Task: estimate the PBE result for MnBiTe3 in C2/m.
Answer: total magnetic moment per atom 0.00 μB/atom

Task: estimate the LDA result for rutile VO$_{2}$ in P4$_{2}$/mnm, No. 136 (-2% strain applied along the [100] axis).
Answer: total magnetic moment per atom 0.29 μB/atom

Q: What does HSE06 give for BiRuLa$_{2}$O$_{6}$ in R3, No. 146 (7.5 GPa)?
A: The total magnetic moment per atom is 0.10 μB/atom.

Q: What does PBEsol give for TiVO$_{4}$ in P2$_{1}$/m, No. 11 (-3% strain applied along the [010] axis)?
A: The total magnetic moment per atom is 0.17 μB/atom.

Task: estimate the PBE result for L12 Pt$_{3}$Ni (remark: not the ground state; doubtful).
Answer: total magnetic moment per atom 0.25 μB/atom

Q: What does PBEsol give for MnNi in R$\bar{3}$m, No. 166 (fixed RuNi cell) (remark: doubtful)?
A: The total magnetic moment per atom is 1.24 μB/atom.

Q: What does LDA give for Nb$_{2}$TiVO$_{8}$ in Cm, No. 8 (+0.75% strain applied along the [001] axis)?
A: The total magnetic moment per atom is 0.19 μB/atom.

Q: What does r2SCAN give for KBiRu$_{2}$O$_{6}$ in Imm2, No. 44 (-4.5% strain applied along the [001] axis)?
A: The total magnetic moment per atom is 0.40 μB/atom.

Measurements on unstrained Fe0.25Ni0.75 (Pm-3m) find a saturation moment per atom of 1.22 μB (single crystal, 300 K, atomically ordered, volume magnetization).
Task: estimate the PBEsol result for Ni$_{3}$Fe in I4/mmm, No. 139 (-2.4% isotropic strain within the (001) plane).
Answer: total magnetic moment per atom 1.11 μB/atom

Q: What does r2SCAN give for InCr$_{2}$SbO$_{8}$ in C2/c, No. 15?
A: The total magnetic moment per atom is 0.33 μB/atom.

Q: What does PBE+U give for Zn2Ta2CrO8 in C2/c?
A: The total magnetic moment per atom is 0.00 μB/atom.

Q: What does PBE give for Zr$_{2}$CrFe$_{3}$ in Amm2, No. 38?
A: The total magnetic moment per atom is 0.68 μB/atom.

Task: estimate the PBE result for MnFe$_{2}$ in Fmmm, No. 69 (-0.8% isotropic strain within the (010) plane).
Answer: total magnetic moment per atom 1.71 μB/atom

Q: What does RPBE give for Li$_{4}$CuCoO$_{4}$ in P2/m, No. 10 (-1% isotropic strain within the (001) plane)?
A: The total magnetic moment per atom is 0.03 μB/atom.

Task: estimate the SCAN result for MnFeCoPd in P4mm, No. 99.
Answer: total magnetic moment per atom 0.10 μB/atom

Q: What does PBE give for NiAs-type CrSb?
A: The total magnetic moment per atom is 1.41 μB/atom.

Experiment gives Pd3Fe (Pm-3m) a saturation moment per atom of 0.975 μB (Cu3Au type (L1_2)).
Q: What does PBEsol give for L12 Pd3Fe in Pm-3m?
A: The total magnetic moment per atom is 1.08 μB/atom.

Task: estimate the MS2 result for Mn$_{6}$GaSn in P$\bar{6}$m2, No. 187 (magnetic moments reversed on every other (0001) plane).
Answer: total magnetic moment per atom 0.07 μB/atom

Task: estimate the PBE+U result for MnPdP2O7 in C2/c.
Answer: total magnetic moment per atom 0.46 μB/atom

Q: What does PBEsol give for K$_{2}$MnF$_{4}$ in I4/mmm, No. 139?
A: The total magnetic moment per atom is 0.71 μB/atom.

Q: What does PBE give for BiVO$_{4}$ in P$\bar{4}$m2, No. 115 (fixed BiTaO$_{4}$ cell)?
A: The total magnetic moment per atom is 0.02 μB/atom.

Q: What does r2SCAN give for K$_{2}$Ni$_{3}$O$_{4}$ in C2/c, No. 15?
A: The total magnetic moment per atom is 0.00 μB/atom.

Q: What does r2SCAN give for MnCo$_{3}$Ni in R3m, No. 160 (4 GPa)?
A: The total magnetic moment per atom is 1.74 μB/atom.

Q: What does PBEsol give for WCoGe in P$\bar{6}$2m, No. 189 (magnetic moments reversed on every other (0001) plane)?
A: The total magnetic moment per atom is 0.00 μB/atom.

Q: What does r2SCAN give for CrFeGe in P$\bar{6}$2m, No. 189?
A: The total magnetic moment per atom is 1.59 μB/atom.

Task: estimate the r2SCAN result for Hf$_{3}$NbFe$_{8}$ in P3m1, No. 156 (ferromagnetic configuration).
Answer: total magnetic moment per atom 1.27 μB/atom

Task: estimate the r2SCAN result for K$_{2}$MnFeF$_{8}$ in P2$_{1}$/c, No. 14.
Answer: total magnetic moment per atom 0.08 μB/atom

Q: What does PBE+U give for CsNi$_{2}$F$_{7}$ in Cmmm, No. 65?
A: The total magnetic moment per atom is 0.00 μB/atom.

Q: What does PBE give for Bi$_{2}$RuFeO$_{6}$ in P4/mmm, No. 123?
A: The total magnetic moment per atom is 0.55 μB/atom.

As measured, Ni0.5Pt0.5 (alloy, Fm-3m) has a saturation moment per atom of 0.22 μB (average moment per atom).
Q: What does WC give for PtNi in R$\bar{3}$m, No. 166?
A: The total magnetic moment per atom is 0.50 μB/atom.

Q: What does r2SCAN give for SbReVO$_{6}$ in P2$_{1}$, No. 4?
A: The total magnetic moment per atom is 0.30 μB/atom.

Task: estimate the PBE result for C14 Laves phase NbFe$_{2}$ in P6$_{3}$/mmc, No. 194 (+1% isotropic strain within the (0001) plane).
Answer: total magnetic moment per atom 0.78 μB/atom